Simulation summary

crystal  symmetry  method  remark  theoretical VBM–CBM gap [eV]  lab value
Gd4CoI5  P-1, triclinic  hybrid DFT (HSE06)  -  0.3  -
MgSn  R-3m, rhombohedral  DFT (r2SCAN)  -  0.0  -
Na2LaBiO4  P2/m, monoclinic  hybrid DFT (HSE06)  -  2.8  -
CaPd5Au2  I4/mmm, tetragonal  hybrid DFT (HSE06)  -  0.0  -
GdCo3O6  C2/m  r²SCAN+U  -  2.8  -
TiOF2  C222_1, orthorhombic  hybrid DFT (HSE06)  -  5.0  TiOF2 (cubic, Pm-3m): band gap 2.97 eV (powder, UV-Vis diffuse reflectance)
Ba4Fe3Se10  P2_1/c, monoclinic  hybrid DFT (HSE06)  -  1.4  -
Au3ScO6  P-1, triclinic  hybrid DFT (HSE06)  -  2.5  -
RhAsTe  P2_13, cubic  hybrid DFT (HSE06)  -  1.0  -
K2NiMnS4  Fddd, orthorhombic  hybrid DFT (HSE06)  -  0.0  -
CsHgRhCl6  P312, trigonal  r²SCAN+rVV10  -  2.3  -
MnTi5Te10  P-1  r²SCAN+rVV10  -  0.0  -
Pd6SnSb2  P-62m  DFT (r2SCAN)  -  0.0  -
Rb3AlSb2  Ibam, orthorhombic  hybrid DFT (HSE06)  -  1.2  -
C12H12AgN3O5  P-1, triclinic  hybrid DFT (HSE06)  -  3.4  -
K3Er(SO4)3  Pc, monoclinic  hybrid DFT (HSE06)  4f levels left out  7.3  -
Ca2GaSbP  P2_1/m, monoclinic  hybrid DFT (HSE06)  -  0.0  -
Ba3CeMnS6  R-3c, rhombohedral  hybrid DFT (HSE06)  -  1.1  -
Mg2BeCl6  C2/c  hybrid DFT (HSE06)  -  6.8  -
ZrMn6GaGe5  P-6m2, hexagonal  DFT (r2SCAN)  -  0.0  -
BaY2O4  Pnma, orthorhombic  hybrid DFT (HSE06)  -  4.8  -
LiBaLaSe3  Cmcm, orthorhombic  hybrid DFT (HSE06)  -  2.5  -
Zr4Co3Rh  R-3m, rhombohedral  DFT (r2SCAN)  -  0.0  -
BaYNiO4  I4mm  r²SCAN+U  -  0.0  -